DFT results

Compound; Space group; System; Theory; Volume [Å³/atom]; measured
AlB2-type YB2; P6/mmm, no. 191; -; DFT-PBE; 12.1; volume 12.12 Å³/atom (diffraction)
ordered AlAs0.25P0.75; P-43m, no. 215; -; DFT-PBEsol; 21.0; -
ordered Sc0.5Ga0.5N; R-3m, no. 166; -; DFT-PBE; 10.7; -
Lu1 Sn1 Zn1; F-43m, no. 216; -; optB88-vdW; 23.2; -
ordered Sn0.25Si0.75; P3m1, no. 156; biaxially strained by -1.6% in the (0001) plane; GFN1-xTB (tight binding); 23.6; -
antifluorite Na2O; -; under 5 GPa pressure; rev-vdW-DF2; 13.0; Na2O (Fm-3m) at ambient pressure: volume 14.25 Å³/atom (diffraction)
L12 TiPd3; -; uniaxially strained by -0.8% along [001]; DFT-r2SCAN; 14.7; unstrained TiPd3 (Pm-3m): volume 13.94 Å³/atom (diffraction)
zinc-blende ZnS; F-43m, no. 216; -; PBE+D3(BJ); 19.4; volume 19.84 Å³/atom (diffraction)